How well do first-principles methods describe β-MgMoO4 (C2/m)?

Band gap. Calculations give 6.17 eV with PBE0, 4.48 eV with mBJ, 3.68 eV with DFT-PBEsol, 3.64 eV with vdW-DF3-opt2, 3.70 eV with vdW-DF-cx, 3.70 eV with DFT-PBE, 3.97 eV with MS2, 6.83 eV with DD-r2SCANH with spin-orbit coupling, 3.74 eV with RPBE, 5.20 eV with DFT-HSE06, 3.67 eV with DFT (LDA), 6.50 eV with GW (G0W0@r2SCAN), 4.08 eV with SCAN and 4.11 eV with DFT-r2SCAN. Measurements give 4.97 eV (optical gap, the energy at which the edge's Urbach tails converge, from 100 to 500 K, by optical absorption, on a single crystal).

Formation energy. Calculations give -2.318 eV/atom with DFT-HSE06, -2.492 eV/atom with DFT-r2SCAN, -2.472 eV/atom with r2SCANh, -2.565 eV/atom with DFT (LDA), -2.35 eV/atom with the RPA on formation and cohesion (on PBEsol's orbitals), -2.324 eV/atom with DFT-PBE, -2.397 eV/atom with PBE+U, -2.492 eV/atom with PET-MAD (a learned potential that was trained on r2SCAN), at its own relaxed structure and not DFT's, -2.512 eV/atom with r2SCAN+rVV10, -2.47 eV/atom with vdW-DF3-opt2, -2.329 eV/atom with PBE0, -2.482 eV/atom with PET-OMATPES (a learned potential that was trained on r2SCAN), at its own relaxed structure and not DFT's, -2.696 eV/atom with vdW-DF2 and -2.338 eV/atom with DFT-PBEsol. In the lab it is -329.9 kcal/mol, or -2.384 eV/atom (formation enthalpy, 298 K), -1400 kJ/mol, or -2.419 eV/atom (formation enthalpy, 298 K, Kubaschewski's thermochemical tables) and -1400.8 kJ/mol, or -2.4197 eV/atom (formation enthalpy, 298 K).

Static dielectric constant. Calculations give 6.9 with r2SCAN0, 7.08 with DFT-r2SCAN and 7.2 with DFT-HSE06. Measurements give 7 (polycrystal, microwave measurement).

Volume. Calculations give 13.39 Å³/atom with LAK, 14 Å³/atom with SevenNet-l3i5 (machine-learned potential), 14.19 Å³/atom with vdW-DF2, 13.59 Å³/atom with optB88-vdW, 13.5 Å³/atom with vdW-DF3-opt2, 12.87 Å³/atom with DFT (LDA), 13.39 Å³/atom with r2SCAN+U, 13.38 Å³/atom with DFT-r2SCAN, 13.9 Å³/atom with DFT-PBE, 13.23 Å³/atom with r2SCAN+rVV10, 13.37 Å³/atom with DFT-PBEsol, 13.45 Å³/atom with DFT-HSE06, 13.45 Å³/atom with PBE0 and 13.28 Å³/atom with r2SCANh. Experiment gives 13.23 Å³/atom (293 K, diffraction).